1. CsCl-type TmAu: optB88-vdW volume 22.1 Å³ per atom [observed: volume 21.73 Å³/atom (diffraction)]
2. zircon-type ScPO4 in I41/amd: r2SCAN+rVV10 volume 10.4 Å³ per atom [observed: volume 10.43 Å³/atom (diffraction)]
3. barium lanthanum indium sulfide (BaLa2In2S7) in Pbam: r2SCAN+D4 calculated band gap 1.75 eV
4. Cs2Hg3I8 in Cm: LAK volume 48.4 Å³ per atom [observed: volume 45.23 Å³/atom (294 K, diffraction)]